Calculated properties

AsS2 in P21 / r²SCAN+D3(BJ) / unit-cell edge length a: 7.161 Å / cell parameter along the b axis: 10.02 Å / length of lattice vector c: 7.921 Å / cell angle beta (conventional cell): 106.2 degrees [experimental value: a = 7.916, b = 9.937, c = 7.118 Å (on the paper's own axes)]
(100)-oriented ordered ZnS0.6Se0.4 surface in Imm2, orthorhombic, t_film = 7.7 Å / sX-LDA / theoretical bandgap: 3.11 eV